First-principles data

With DFT-r2SCAN, we obtain for the neutral V_Cd defect (site 3 of 4) in Hg2Cd4Se3Te3 (#156) (36-atom supercell) a calculated width of the largest electronic gap close to E_F of 0.502 eV and a calculated HOMO-LUMO gap of 0.000 eV.
Calculations on a vanadium-on-niobium substitution in Mo7Nb (#123) (1 out of 4) with DFT-PBEsol yield a substitution energy E_sub of 0.0 eV.
With vdW-DF-cx, we obtain for a slab model of the (100) surface of Nb2HfSi2 (thickness ≈ 10 Å, indices referred to the ordered cell, Ti substituted for the outermost Nb) an electronic DOS in a window of about ±0.2 eV centered on the Fermi energy of 0.757 states/eV per atom, an electron spin polarization in an energy window around E_F of -1.22 % and a maximum spin magnetic moment on a single atom of 0.239 μ_B.
With rev-vdW-DF2, we obtain for ordered In0.5Ga0.5Se (#12) a cell volume per atom of 28 Å^3/atom.
With DFT-r2SCAN, we obtain for the Se_N defect in Nb5C4N (#166) (1 out of 4) (remark: doubtful: two programs disagree under PBEsol) a substitution energy E_sub of 2.9 eV.
Experiment gives InTe (I4/mcm) a formation enthalpy of -17.2 kcal/mol (298 K). With DFT-HSE06, we obtain for tetragonal InTe (#140) a ΔH_f of -0.4 eV/atom.
With DFT-PBEsol, we obtain for GaAgBaGe2 (#119) an electronic DOS in a window of about ±0.4 eV centered on the Fermi energy of 0.309 states/eV per atom.
Calculations on the (0 0 1) facet of In2Au6Pd (#12) (t_film = 8.0 Å) with r2SCAN+SOC yield an electronic DOS in a window of about ±0.2 eV centered on the Fermi energy of 0.356 states/eV per atom.
Calculations on the (1 1 0) facet of GaVO3 (#63) (t_film = 9.0 Å) with BEEF-vdW (remark: not the ground state) yield a magnetization M of 0.3 μ_B/atom.
With DFT-HSE06, we obtain for SnInAu2 (#59) (remark: doubtful: it includes the strain energy of another functional's geometry) a ΔH_f of -0.2 eV/atom.
Calculations on the (1 1 0) facet of NiSc2La (#123) (t_film = 4.6 Å) with DFT-HSE06 (remark: doubtful: it includes the strain energy of another functional's geometry) yield an E_surf of 0.9 J m-2.
With SevenNet-l3i5 (machine-learned potential), we obtain for RuCr3Mn4 (#47) a ΔH_f of 0.0 eV/atom.
With HSE06+D3(BJ), we obtain for SnPt3S4Se4 (P3m1) a calculated width of the largest electronic gap close to E_F of 0.383 eV and a calculated HOMO-LUMO gap of 0.383 eV.
Calculations on the neutral V_Ga defect in ordered Ga0.5Al1.5NAs (#6) (32-atom simulation cell, with respect to the elemental phases) with DFT (LDA) (remark: doubtful: it includes the strain energy of another functional's geometry) yield an E_f of 2.5 eV.
In experiments on bulk GeP (C2/m), the band gap is 0.9 eV. With optB86b-vdW, we obtain for a 2D form of GeP (#166) (2 monolayers) a calculated band gap E_g of 0.5 eV.
With DFT-HSE06, we obtain for the neutral Al_i defect in AlFeF6 (#163) (48-atom simulation cell, with respect to the elemental phases) (remark: doubtful: it includes the strain energy of another functional's geometry) an E_f of -3.6 eV.
With DFT-PBEsol, we obtain for the neutral Nb_Ti defect in PdNbTi2 (#123) (32-atom supercell) an electronic DOS in a window of about ±0.4 eV centered on the Fermi energy of 0.942 states/eV per atom.
With HSE12s, we obtain for Mn2La3N5 (#71) (remark: not the ground state) a calculated band gap E_g of 0.0 eV.
Calculations on Cs2Hg2Br2ICl3 (Pm) with HSE12 (remark: doubtful: it includes the strain energy of another functional's geometry) yield a mixing energy relative to CsHgBrI2 and CsHgBrCl2 in the P21/m structure of 3.340 meV per atom.
Calculations on AuPd3Fe (#15) with PBEsol+DMFT yield a largest lasting magnetic moment of any d shell in the paramagnetic regime of 2.969 μ_B and a max. instantaneous d moment of 3.066 μ_B.
With DFT-PBEsol, we obtain for SrCa2Zn8Ga (R-3m) a bulk modulus of 60 GPa.
Calculations on the (1 0 0) facet of HgSn2S3 (#139) (t_film = 8.1 Å) with DFT (LDA) yield a valence band maximum below the vacuum level of 5.1 eV.
With r2SCAN+rVV10, we obtain for the (0001) facet of Rh2Sc3 (#164) (t_film = 5.5 Å) a WF of 2.9 eV.
Calculations on AgScSrSSe2 (#63) with PET-OMat-S (machine-learned potential) (remark: without LO-TO splitting) yield a highest optical phonon frequency at Γ of 272 cm-1.
With DFT-r2SCAN, we obtain for the Co_Mo defect in tetragonal MoSrO4 (1 out of 8) (remark: doubtful) a net spin magnetisation per cell of 3 μ_B and a maximum spin magnetic moment on a single atom of 1.754 μ_B.
Calculations on the (11-20) facet of Hf4GePN2 (#187) (t_film = 8.2 Å) with v2-sregTM yield a WF of 3.6 eV.
With DFT-PBEsol, we obtain for Cd substituting for Ga in a sheet of GaSF (1 in 12) (remark: doubtful) a WF of 8.2 eV.
With DFT-r2SCAN, we obtain for the (110) surface of Ni4Zn (I4/m) (7.8 Å film) an electronic DOS in a window of about ±0.2 eV centered on the Fermi energy of 0.976 states/eV per atom, an electron spin polarization in an energy window around E_F of -65.33 % and a maximum spin magnetic moment on a single atom of 0.780 μ_B.
Calculations on the (1 0 0) facet of Nb2HfN (#129) (t_film = 8.1 Å) with DFT-PBEsol yield an electronic DOS in a window of about ±0.2 eV centered on the Fermi energy of 0.838 states/eV per atom.
With MACE-MPA-0 (machine-learned potential), we obtain for InTlB2O6 (#148) a transverse wave speed c_T in a polycrystalline solid of 2.919 km s⁻¹ and a Θ_D (elastic) of 432.1 K.
With DFT-HSE06, we obtain for the (1 1 0) facet of AlCuIrHf (#216) (t_film = 8.8 Å) (remark: doubtful: it includes the strain energy of another functional's geometry) an E_surf of 1.8 J m-2.
With DFT-PBEsol, we obtain for the (1 1 0) facet of NH4At (#215) (t_film = 12.3 Å) a calculated direct band gap of 2.363 eV.